Task: estimate the hybrid DFT (HSE06) result for the (110) surface plane of MgCu2SiS2Se2 [Fmm2, #42] (slab thickness = 5.5 Å).
Answer: theoretical Eg 2.80 eV

Task: estimate the DFT (r2SCAN) result for the (010) surface plane of CuIn3 [P21/m, #11] (slab thickness = 11.8 Å).
Answer: theoretical Eg 0.00 eV

Q: What does HISS give for the (100) surface plane of Sr2Pd4P3 [I-4m2, #119] (slab thickness = 8.4 Å)?
A: The theoretical Eg is 0.00 eV.

Q: What does r²SCAN+D3(BJ) give for a nanosheet of Sn2S2SeTe [Pm, #6] (2L)?
A: The theoretical Eg is 0.00 eV.

Q: What does HISS give for the (001) surface of Pd8AuZn2 [C2/m] (11.8 Å film)?
A: The theoretical Eg is 0.00 eV.

Q: What does hybrid DFT (HSE06) give for the (110) surface plane of Heusler NbCo2Al (slab thickness = 6.3 Å)?
A: The theoretical Eg is 0.00 eV.

Task: estimate the mBEEF result for the (100) surface plane of KIO2F2 [Pca21, #29] (slab thickness = 8.3 Å).
Answer: theoretical Eg 4.68 eV

Q: What does vdW-DF2 give for the (100) surface plane of PdAg5 [Cmmm, #65] (slab thickness = 8.1 Å)?
A: The theoretical Eg is 0.00 eV.

Q: What does hybrid DFT (HSE06) give for the (001) surface plane of Hf6MnZn5 [Immm, #71] (slab thickness = 13.7 Å)?
A: The theoretical Eg is 0.00 eV.

Q: What does HISS give for the (110) surface plane of RuZn4 [I4/m, #87] (slab thickness = 17.7 Å)?
A: The theoretical Eg is 0.00 eV.

Task: estimate the HISS result for the (10-11) surface plane of Ag7Cu2 [P-3m1, #164] (slab thickness = 9.7 Å).
Answer: theoretical Eg 0.00 eV

Q: What does hybrid DFT (HSE06) give for Cu2In2SeS3 [C2, #5]?
A: The theoretical Eg is 1.18 eV.
As measured, CuInSe0.5S1.5 (alloy, I-42d) has a band gap of 1.33 eV (film, 295 K, optical transmission).